CdHgSe2 (space group P-4m2), Cu dopant on a Hg site, +0.5% (001) epitaxial strain, dopant fraction 1/8 by GGA-PBE -> lattice constant a 4.435 Å, lattice constant c 6.028 Å, mean distance from the doped site to its 4 nearest neighbours 2.448 Å, change in volume per atom -2.081 %
Ga4Se3S (space group P3m1), neutral Ga vacancy defect (site 3 of 4), 32-atom simulation cell, -2.4% equibiaxial strain parallel to (0001) by PBEsol+D3(BJ) (remark: doubtful: the moment doesn't fit the electron count, so bands are partly filled on this k-mesh) -> net spin moment of the cell 0.556 μB, largest spin moment on one atom 0.178 μB
karrooite (MgTi2O5) (space group Cmcm), (001) surface, 15.0 Å film by WC -> electron affinity 3.7 eV
GaIn3O6 (space group R3), Si substituting for In (site 2 of 3), 1 in 12 by DFT-LDA (remark: doubtful: it includes the strain energy of another functional's geometry) -> substitution energy -1.8 eV
La3ScGe3(11-20) (space group P-6m2), slab thickness = 9.4 Å by vdW-DF2 (remark: doubtful: it includes the strain energy of another functional's geometry) -> surface energy 1.0 J/m²
Co2Cu3(001) (space group Immm), slab thickness = 18.4 Å by GGA-PBEsol -> net magnetic moment 0.7 μB per atom
Ta2CN (space group P4/mmm) by rev-vdW-DF2 -> computed band gap 0.0 eV
VZrCN (space group P3m1) by GGA-PBEsol -> lattice constant a 2.967 Å, lattice constant c 5.548 Å, density 6.602 g/cm³, mean distance to the nearest neighbour 2.153 Å, mean distance from V to its 6 nearest neighbours 2.115 Å
rock-salt yttrium monoselenide(001) (space group Fm-3m), slab thickness = 11.4 Å by PET-OMAD-S (machine-learned potential) -> surface energy 0.5 J/m²
titanium monosilicide (TiSi) (space group Cmmm), (100) slab, slab thickness = 16.3 Å by PET-MAD-S 1.6 (machine-learned potential) -> surface energy 1.7 J/m²
NaCl-type sodium hydride by PET-MAD-S 1.6+D3(BJ) (machine-learned potential) -> volume 13 Å³ per atom [lab value: volume 14.53 Å³/atom (diffraction)]
Ga3SbS4 (space group I4/mmm), neutral S vacancy (next to 5 Ga and 1 Sb), 32-atom cell, from the pure elements by PET-OMat-S (machine-learned potential) -> formation energy 0.5 eV